{"compound": "Ga3P2N", "space_group": "P3m1", "method": "PET-OMAD-S (machine-learned potential)", "volume per atom [A^3/atom]": 17.0}
{"compound": "NaBiHf2O6", "space_group": "Imm2", "system": "under uniaxial strain of +2% in the [001] direction", "method": "vdW-DF3-opt1", "volume per atom [A^3/atom]": 13.2}
{"compound": "CsRbAuF6", "space_group": "Cm", "method": "PET-MAD-S 1.6 (machine-learned potential)", "volume per atom [A^3/atom]": 17.7}
{"compound": "pyrite-type lead dioxide", "method": "MACE-MPA-0 (machine-learned potential)", "volume per atom [A^3/atom]": 13.6, "experiment": "PbO2 (P42/mnm): volume 13.87 Å³/atom (diffraction)"}
{"compound": "PdCuAl2", "space_group": "Fm-3m", "method": "AM05", "volume per atom [A^3/atom]": 13.5}
{"compound": "Al3As2N", "space_group": "Cmc2_1", "method": "PET-OMat-S+D3(BJ) (machine-learned potential)", "volume per atom [A^3/atom]": 17.5}
{"compound": "gamma-CuBr", "space_group": "F-43m", "method": "DFT-r2SCAN", "volume per atom [A^3/atom]": 22.6, "experiment": "volume 23.09 Å³/atom (diffraction)"}
{"compound": "Zn2Cd2Se3Te", "space_group": "Pm", "method": "DFT-r2SCAN", "volume per atom [A^3/atom]": 27.2}
{"compound": "FeSi", "space_group": "Pm-3m", "system": "at 9 GPa", "method": "MS2", "volume per atom [A^3/atom]": 10.0}
{"compound": "InB3N4", "space_group": "Cm", "system": "+1% biaxial strain parallel to (001)", "method": "DFT-PBEsol", "volume per atom [A^3/atom]": 8.7}
{"compound": "CaScS2", "space_group": "R-3m", "method": "OFR2", "volume per atom [A^3/atom]": 19.5}
{"compound": "MgLaRh4", "space_group": "F-43m", "method": "r²SCAN+rVV10", "volume per atom [A^3/atom]": 17.4}
{"compound": "WC-type niobium nitride", "space_group": "P-6m2", "system": "at a pressure of 5 GPa", "method": "TM", "volume per atom [A^3/atom]": 10.7, "experiment": "NbN (P-6m2) at ambient pressure: volume 10.44 Å³/atom (diffraction)"}
{"compound": "CsK2Au3Bi2", "space_group": "R-3m", "method": "r²SCAN+SOC", "volume per atom [A^3/atom]": 32.8}
{"compound": "ZrSn2S3Se3", "space_group": "P3m1", "system": "-1% biaxial strain parallel to (0001)", "method": "r²SCAN+D3(BJ)", "volume per atom [A^3/atom]": 24.2}
{"compound": "rhombohedral barium titanate", "space_group": "R3m", "system": "at a pressure of 8 GPa", "method": "DFT-PBEsol", "volume per atom [A^3/atom]": 12.0, "experiment": "BaTiO3 (R3m) at ambient pressure: volume 12.83 Å³/atom (diffraction)"}
{"compound": "NiSn", "space_group": "P6_3/mmc", "system": "under uniaxial strain of +1.5% in the [0001] direction", "method": "OFR2", "volume per atom [A^3/atom]": 16.9, "experiment": "unstrained NiSn (P63/mmc): volume 18.18 Å³/atom (diffraction)"}
{"compound": "chalcopyrite GaAlN2", "method": "DFT-HSE06", "volume per atom [A^3/atom]": 10.9}
{"compound": "RuPd2NiGe2", "space_group": "P-4m2", "system": "+1.5% uniaxial strain along [001]", "method": "HISS", "volume per atom [A^3/atom]": 14.1}
{"compound": "TiGeO4", "space_group": "C2/m", "method": "DFT-PBEsol", "volume per atom [A^3/atom]": 10.9}
{"compound": "K2TaNbO6", "space_group": "Imm2", "method": "r²SCAN+D3(BJ)", "volume per atom [A^3/atom]": 12.7}
{"compound": "antiperovskite Ca3SnO", "space_group": "Pm-3m", "method": "DFT-PBEsol", "volume per atom [A^3/atom]": 21.9, "experiment": "volume 22.59 Å³/atom (diffraction)"}
{"compound": "Ni5PtB6", "space_group": "Cm", "method": "MS0", "volume per atom [A^3/atom]": 9.0}
{"compound": "LaPdSn", "space_group": "P-62m", "system": "under uniaxial strain of +4.5% in the [11-20] direction", "method": "DFT-r2SCAN", "volume per atom [A^3/atom]": 24.5}
{"compound": "YCoSn2", "space_group": "Cmcm", "method": "MACE-MPA-0 (machine-learned potential)", "volume per atom [A^3/atom]": 20.8}
{"compound": "AlB2-type calcium disilicide", "space_group": "P6/mmm", "method": "BLYP", "volume per atom [A^3/atom]": 21.8, "experiment": "CaSi2 (P-3m1): volume 22.25 Å³/atom (diffraction)"}
{"compound": "Ta4CO3", "space_group": "Pm-3m", "method": "DFT-PBEsol", "volume per atom [A^3/atom]": 10.9}
{"compound": "Ir2InPb", "space_group": "P4/mmm", "method": "DFT-r2SCAN", "volume per atom [A^3/atom]": 17.9}
{"compound": "Bi5SbWO12", "space_group": "P1", "method": "DFT-PBEsol", "volume per atom [A^3/atom]": 15.0}
{"compound": "Br3F", "space_group": "Cmc2_1", "system": "at a pressure of 4 GPa", "method": "HSE06+D3", "volume per atom [A^3/atom]": 23.4}
{"compound": "La2Rh", "space_group": "R-3m", "system": "-2.4% biaxial strain parallel to (0001)", "method": "DFT (LDA)", "remark": "doubtful: it relaxed to a cell whose proportions differ from the given one's by over 8%", "volume per atom [A^3/atom]": 28.2}
{"compound": "Ba3Sr5Sn16", "space_group": "Pm", "method": "DFT-PBEsol", "volume per atom [A^3/atom]": 31.6}